Simulation summary

[PBE+U] zinc blende CuCl: volume = 21.8 Å³ per atom [experiment: volume = 19.90 Å³/atom (diffraction)]
[PET-OMat-S (machine-learned potential)] orthorhombic AgMg6Sb (space group Amm2, orthorhombic): energy of formation = -0.09 eV per atom
[GGA-PBEsol] trigonal AlGaInN3 (space group P3m1, trigonal), +1.2% [11-20] uniaxial strain: hole mass (harmonic mean over directions) = 0.544 m_e, energy relative to the unstrained cell = 1.203 meV/atom, uniaxial stress, positive in tension = 2.666 GPa
[r²SCAN] orthorhombic ordered Ba0.5Ca0.5TiO3 (space group Amm2, orthorhombic): mean electron mass = 0.73 electron masses